MgHfAl2 intermetallic (P4/mmm) by r²SCAN → cell parameter a 4.197 Å, cell parameter along the c axis 4.071 Å
CdZn3O4 (I-42m) by r2SCAN+D3(BJ) → hole effective mass m_h* harmonically averaged over directions 0.395 m0
tantalum copper germanide TaCuGe (Pnma), neutral germanium vacancy defect, relative to the pure elements, supercell of 24 atoms by PET-MAD-S 1.6 (machine-learned potential) → formation enthalpy 1.72 eV
Pd2AuCu2 (Cmcm) by GGA-PBEsol → formation enthalpy -0.12 eV per atom
Hf2Pd9Sn intermetallic (P4/mmm), neutral hafnium vacancy defect, simulation box of 24 atoms by r²SCAN → N(E) within ~0.4 eV of E_F 0.554 states/eV per atom
La2O3 (R-3c) by revTPSS → cell volume per atom 17.5 Å³ per atom; vs lab value: La2O3 (Ia-3): volume = 18.62 Å³/atom (diffraction)
L21 NbRu2Al, substitutional lithium impurity at the niobium site, Li doping level: 12.5% by r²SCAN → N(E) within ~0.4 eV of E_F 0.410 states/eV per atom
Ca4Mg intermetallic (P-42_1c), (110) face, 19.9 Å slab by r²SCAN → N(E) within ~0.2 eV of E_F 1.054 states/eV per atom
silver zinc gallium selenide AgZn2GaSe4 (I-42m), substitutional phosphorus impurity at the selenium site, 1/16 substitution by r²SCAN → energy of substitution 1.70 eV
1T'-TaTe2 (C2/m), substitutional lanthanum impurity at the tantalum site (site 1 of 2), 1/9 substitution by r2SCAN+D3(BJ) → energy of substitution -0.99 eV
Mg14InBi (P4/mmm), neutral In-on-Mg antisite (site 3 of 5), 32-atom cell, from the pure elements by AM05 (remark: doubtful: it includes the strain energy of another functional's geometry) → formation enthalpy 0.01 eV
barium hafnium sulfide BaHfS3 (Cmmm), substitutional vanadium impurity at the hafnium site, 1/6 substitution by DFT-LDA → net magnetic moment of the simulation cell (spin only) 1 μ_B, largest single-site spin moment (m_max) 1.047 μ_B
MgZn2Te3 (P21), Sb substituting for Mg, 1 in 4 by r²SCAN → computed maximum gap around the Fermi energy 0.399 eV, computed E_LUMO − E_HOMO 0.000 eV
CaScCu2Ga2 intermetallic (P-3m1), (11-20) face, 4.3 Å slab by r2SCAN+D3(BJ)-ATM → surface energy per unit area 1.55 J m-2
SrAu2In (P63/mmc), neutral Au vacancy, 32-atom cell by r2SCAN+SOC → N(E) within ~0.4 eV of E_F 0.456 states/eV per atom
Ni2AuAgSn4 intermetallic (C2/m), (010) face, 8.2 Å slab by r²SCAN → work function 4.60 eV